Calculated properties

* trigonal Se: revPBE (remark: it relaxed far from the starting structure; of the electrons alone, at long wavelengths) optical refractive index 1.77, n<sub>max</sub> − n<sub>min</sub> 0.963; vs expt.: refractive index = 2.737 (trigonal, class 32, single crystal, at 1150 nm, in the basal plane), size of the birefringence = 1.04 (trigonal)
* CaCuP<sub>2</sub>O<sub>7</sub> (P2<sub>1</sub>/c): PBE0 (remark: of the electrons alone, at long wavelengths) optical refractive index 1.67, n<sub>max</sub> − n<sub>min</sub> 0.0568
* alpha-Bi2O2(SeO3) (Aem2): B3LYP (remark: of the electrons alone, at long wavelengths) optical refractive index 2.04, n<sub>max</sub> − n<sub>min</sub> 0.132
* wurtzite CdSe (P63mc): PBEsol (remark: of the electrons alone, at long wavelengths) optical refractive index 2.81, n<sub>max</sub> − n<sub>min</sub> 0.00942; vs expt.: refractive index = 2.42 (beyond 8 um), size of the birefringence = 0.019 (single crystal, positive uniaxial)
* beta-GaS (P63/mmc), on the r2SCAN+rVV10 structure: r2SCAN (remark: of the electrons alone, at long wavelengths) optical refractive index 2.42, n<sub>max</sub> − n<sub>min</sub> 0.325; vs expt.: refractive index = 2.715 (at 633 nm)
* NiWO<sub>4</sub> (P2/c): HSEsol (remark: of the electrons alone, at long wavelengths) optical refractive index 2.24, n<sub>max</sub> − n<sub>min</sub> 0.119
* SrGa<sub>2</sub>O<sub>4</sub> (P2<sub>1</sub>/c): PBE (remark: of the electrons alone, at long wavelengths) optical refractive index 1.85, n<sub>max</sub> − n<sub>min</sub> 0.0457
* rutile (TiO<sub>2</sub>): r2SCAN0 (remark: of the electrons alone, at long wavelengths) optical refractive index 2.37, n<sub>max</sub> − n<sub>min</sub> 0.193; vs expt.: refractive index = 2.76 (rutile, powder), size of the birefringence = 0.28 (rutile, single crystal, synthetic)
* chalcopyrite ZnGeP2 (I-42d), on the r2SCAN structure: HSE06 (remark: on the structure from r²SCAN, of the electrons alone, at long wavelengths) optical refractive index 3.11, n<sub>max</sub> − n<sub>min</sub> 0.0361; vs expt.: refractive index = 3.09 (chalcopyrite), size of the birefringence = 0.039 (single crystal, positive (ne > no))
* Ba(N3)2 (P21/m): LDA (remark: of the electrons alone, at long wavelengths) optical refractive index 1.82, n<sub>max</sub> − n<sub>min</sub> 0.347
* rock-salt RbI (Fm-3m), on the r2SCAN+rVV10 structure: r2SCAN with spin-orbit coupling, by independent particles and with the shift to HSE06's gap, at long wavelengths optical refractive index 1.70, n<sub>max</sub> − n<sub>min</sub> 0.000; vs expt.: refractive index = 1.65 (rocksalt, single crystal)
* cubic perovskite LiBaF<sub>3</sub>, single point on the r2SCAN geometry: r2SCAN with independent particles and HSE06's gap, at long wavelengths optical refractive index 1.56, n<sub>max</sub> − n<sub>min</sub> 0.000; vs expt.: refractive index = 1.544 (powder, at 589 nm, grain immersion)
* rock-salt NaCl: r2SCAN+D3 (remark: of the electrons alone, at long wavelengths) optical refractive index 1.56, n<sub>max</sub> − n<sub>min</sub> 0.000; vs expt.: refractive index = 1.54 (approximate)
* CaF<sub>2</sub> (Fm-3m): PBE+D3 (remark: of the electrons alone, at long wavelengths) optical refractive index 1.51, n<sub>max</sub> − n<sub>min</sub> 0.000; vs expt.: refractive index = 1.434 (fluorite, visible light); CaF2 (Fm-3m): size of the birefringence = 0.0025 (evaporated film, from columnar microstructure, optic axis normal to film)
* ZrSiO<sub>4</sub> (I4<sub>1</sub>/amd), single point on the r2SCAN geometry: r2SCAN with independent particles and G0W0's gap, at long wavelengths optical refractive index 1.84, n<sub>max</sub> − n<sub>min</sub> 0.0543; vs expt.: refractive index = 1.92 (zircon, at 589 nm, 298 K), size of the birefringence = 0.055 (zircon, single crystal, visible)
* zinc-blende AlP: r2SCAN0 (remark: of the electrons alone, at long wavelengths) optical refractive index 2.61, n<sub>max</sub> − n<sub>min</sub> 0.000; vs expt.: refractive index = 3 (zincblende, 298 K)